First-principles data

formula & symmetry & case & functional & remark & atomic volume [A^3/atom] & experimental value \\
\hline
CdHgSeTe & P3m1 & - & GGA-PBEsol & - & 31.6 & - \\
indium gallium aluminum arsenide InGa₂Al₂As₅ & I4̄m2 & (001)-plane biaxial strain: +3% & GFN1-xTB (tight binding) & - & 23.8 & - \\
ordered W₀.₅Mo₀.₅N & P3̄m1 & (101̄0)-plane biaxial strain: -1% & MACE-MPA-0 (machine-learned potential) & - & 9.8 & - \\
barium titanium lead oxide Ba₂TiPbO₆ & P4/mmm & under an applied pressure of 7.5 GPa & r²SCAN & - & 13.6 & - \\
YSc4BN6 & P3m1 & - & PET-MAD-S 1.6 (machine-learned potential) & - & 13.7 & - \\
ilmenite-type magnesium metastannate & - & - & PET-OMat-S+D3(BJ) (machine-learned potential) & - & 11.5 & - \\
magnesium zinc oxide Mg₅ZnO₆ & C2/m & (001)-plane biaxial strain: -2% & rigid-ion Morse (force field) & - & 9.2 & - \\
BiSbTe₃ & C2 & - & PET-OMAD-S (machine-learned potential) & - & 31.8 & - \\
sodium iron fluoride NaFe₅F₁₂ & Cmmm & - & PBE+U & - & 12.9 & - \\
SnC & P63mc & - & DFT-LDA & - & 15.6 & - \\
delafossite AgInO2 & R-3m & - & WC & - & 14.6 & volume 14.63 Å³/atom (diffraction) \\
HoMnB₃C & Pbam & - & GGA-PBE & - & 9.1 & - \\
NbSF₂ & P4/mmm & (001)-plane biaxial strain: -4.5% & MS2 & - & 17.8 & - \\
ordered InAs₀.₅Sb₀.₅ & P4̄m2 & - & GGA-PBE & - & 33.0 & - \\
Ta3SbO10 & P4mm & - & PET-OMat-S (machine-learned potential) & - & 19.1 & - \\
copper cadmium tin oxide Cu₂CdSnO₄ & P3̄m1 & under an applied pressure of 8 GPa & PET-OMat-S (machine-learned potential) & - & 14.0 & - \\
molybdenum tin sulfide MoSn₂S₆ & C2/m & uniaxial strain ∥ [100]: -1% & rev-vdW-DF2 & - & 21.4 & - \\
B3 aluminum phosphide & - & (001)-plane biaxial strain: +2% & PET-OMat-S (machine-learned potential) & - & 21.3 & - \\
ordered Hf₀.₅Ti₀.₅O₂ & P2₁/c & uniaxial strain ∥ [100]: +1% & PET-MAD-S 1.6 (machine-learned potential) & - & 11.5 & - \\
ScHO₂ & Cmc2₁ & - & r²SCAN+D3(BJ) & - & 10.5 & - \\
CO2 & P6222 & - & SevenNet-l3i5 (machine-learned potential) & - & 8.4 & CO2 (Pa-3): volume 14.82 Å³/atom (150 K, diffraction) \\
L10 NiCu & P4/mmm & +1.5% biaxial strain in the (100) plane & DFT-LDA & - & 10.7 & - \\
barium zirconium titanium oxide Ba₂ZrTiO₆ & Amm2 & (001)-plane biaxial strain: +1.5% & rigid-ion Morse (force field) & doubtful & 14.1 & - \\
Mg3CdO4 & Pm-3m & +1% biaxial strain in the (001) plane & r²SCAN & - & 10.7 & - \\
intermetallic Fe₁₂Pt₃Pd & I4/mmm & uniaxial strain ∥ [001]: -1% & MACE-MPA-0 (machine-learned potential) & - & 13.1 & - \\
ordered MoS₁.₅Se₀.₅ & P3m1 & uniaxial strain ∥ [112̄0]: +1.2% & GFN1-xTB (tight binding) & doubtful: it relaxed to a cell whose proportions differ from the given one's by over 8% & 18.6 & - \\
fluorite-type cobalt disilicide & Fm3̄m & uniaxial strain ∥ [111]: -2% & GGA-PBEsol & - & 12.4 & unstrained CoSi2 (Fm-3m): volume 12.87 Å³/atom (diffraction) \\
NiGaZn2 & P4/mmm & +0.5% biaxial strain in the (001) plane & GGA-PBE & - & 14.5 & - \\
GeSc₂Se₂Te₂ & I4̄m2 & (001)-plane biaxial strain: +0.75% & MACE-MPA-0 (machine-learned potential) & - & 27.0 & - \\
intermetallic Co₂Ag₂In₃Al₃ & Pm & - & GGA-PBEsol & - & 17.3 & - \\
CdTiO₂S & P4/mmm & - & DFT-LDA & - & 13.9 & - \\
hcp silver & P6₃/mmc & - & r²SCAN & - & 17.4 & volume 17.81 Å³/atom (diffraction) \\